| crystal | space group | system | functional | calculated bandgap [eV] | measured |
|---|---|---|---|---|---|
| tetragonal Zr2CaSrO6 | No. 121 | ε_[001] = -2%, uniaxial | LDA | 3.8 | - |
| orthorhombic Ti6TaZrSi8 | No. 25 | under 4 GPa | GGA-PBE | 0.0 | - |
| hexagonal Ga2TeSe | No. 187 | - | HSE06@PBE | 0.7 | GaTe0.5Se0.5 (alloy, monoclinic, C2/m): band gap = 1.8 eV (nanostructure, photoluminescence) |
| rhombohedral NbTaLi2O6 | No. 146 | ε_[11-20] = +0.8%, uniaxial | HSE06@PBE | 5.4 | - |
| tin monoselenide (SnSe) | - | ultrathin sheet, same cell size and shape as GeSe | PW91 | 0.8 | - |
| O2-type LCO | - | (0001)-plane biaxial strain: -1.5% | rSCAN | 1.9 | - |
| monoclinic Pt2PdTiSi3Ge | No. 6 | uniaxial strain ∥ [001]: -2.25%, transverse dimensions constant | GGA-PBEsol | 0.0 | - |
| monoclinic NbSc2SbO8 | No. 8 | - | PBE0 | 5.7 | - |
| tetragonal InSc3N4 | No. 123 | - | GGA-PBE | 0.3 | - |
| Mg4Hf2SnSiN8 | P1 | - | HSE06@PBE | 3.5 | - |
| CrS2 | - | sheet | GGA-PBE | 0.0 | - |
| Hf2ZrVN4 | Pmm2 | on the lattice of Hf2ZrTiN4 | r²SCAN | 0.0 | - |
| tetragonal Sn2PbBaO6 | No. 123 | ε_[100] = +1%, uniaxial | HSE06@PBE | 2.8 | - |
| Zr2S3Te | Pmn21 | on the lattice of Mo2S3Te | LDA | 0.0 | - |
| orthorhombic Mo2W5 | No. 69 | ε_[010] = +1.2%, uniaxial | GGA-PBEsol | 0.0 | - |
| monoclinic Ga3PAs2 | No. 8 | Cm site ordering | HSE06@PBE | 1.7 | - |
| CuPt-ordered Ga2PAs | - | - | revPBE+D3 | 0.7 | Ga2PAs (alloy, F-43m): band gap = 2.0 eV (300 K) |
| orthorhombic Al2PAs | No. 31 | - | HSE | 2.4 | - |
| orthorhombic Zn3CdO4 | No. 38 | (001)-plane biaxial strain: +4.5% | GW (G₀W₀@PBE) | 0.8 | Zn3CdO4 (alloy, P63mc): band gap = 2.46 eV (film, near-band-edge luminescence) |
| orthorhombic RbCs3Cl4 | No. 65 | Cmmm ordered phase, 42% dissimilar pairs | GGA-PBE | 4.9 | - |
| Mg2GeO4 | Fd-3m | - | LDA | 3.2 | Mg2GeO4 (spinel, Fd-3m): optical gap = 5.1 eV (film, spectroscopic ellipsometry) |
| tetragonal GaIn2P3 | No. 119 | (110)-plane biaxial strain: -1% | WC | 0.8 | - |
| monoclinic Ge2Si5 | No. 8 | under 1 GPa | GGA-PBEsol | 0.4 | - |
| monoclinic Sn2Au3Ag3 | No. 6 | - | GGA-PBEsol | 0.0 | - |